Computed values

monoclinic TiS3(001) on rhombohedral Al2O3(01-12), coincidence cell 2; r2SCAN+rVV10; work of separation 0.404 J m-2; shortest distance across the interface 2.86 angstrom; interfacial dipole -0.549 eV
LaGaO3/CaTiO3 heterojunction, coherently strained to (001)-oriented SrTiO3; a dielectric-dependent hybrid + SOC; hole barrier from LaGaO3 into CaTiO3 -0.189 eV; calculated bandgap of LaGaO3 5.78 eV; calculated bandgap of CaTiO3 3.83 eV
WSeTe on PtO2; r2SCAN+rVV10 with HSE06 band edges (remark: unreliable, as it has next to no gap); electron barrier from PtO2 into WSeTe 1.29 eV
cubic K2SiF6(110) on orthorhombic LaInO3(100); r2SCAN+rVV10; work of separation 0.681 J m-2; shortest distance across the interface 2.54 angstrom; interfacial dipole -1.40 eV
Ge/Ga0.1875Al0.8125As heterojunction, coherently strained to (110)-oriented Ge; HSE06 + SOC (remark: this method failed a lab check: barrier for electrons); electron barrier from Ge into Ga0.1875Al0.8125As 0.112 eV
trigonal HfS2(0001) with a hexagonal InN(0001)A overlayer; r2SCAN+rVV10 with HSE06 band edges; hole barrier from InN into HfS2 -0.324 eV; electron barrier from HfS2 into InN -1.49 eV
face-centered cubic Pt(110) on orthorhombic Sb2S3(100); r2SCAN+rVV10 (remark: this method failed a lab check: work of separation); work of separation 1.78 J m-2
Mo3Si on Ge(001); r2SCAN; interface energy 1.31 J m-2
cubic Y2O3(110) with a cubic GaN(110) overlayer; r2SCAN+rVV10 with HSE06 band edges; hole barrier from GaN into Y2O3 1.50 eV; electron barrier from Y2O3 into GaN -1.18 eV
MoSi2-type Ni2Ta; r2SCAN; volume per atom 12.9 A^3/atom; vs observed: volume 13.11 Å³/atom (diffraction)
orthorhombic SrSnO3(010) with a cubic Ge(100) overlayer; r2SCAN+rVV10 with HSE06 band edges; hole barrier from Ge into SrSnO3 3.03 eV; electron barrier from SrSnO3 into Ge 0.127 eV
monoclinic Ni3Sn4(001) on top of tetragonal InGaAs2(100) [zincblende (110)]; r2SCAN+rVV10 with HSE06 band edges (remark: this method failed a lab check: a barrier's change between two metals on one substrate); electron injection barrier 0.275 eV; hole injection barrier 0.284 eV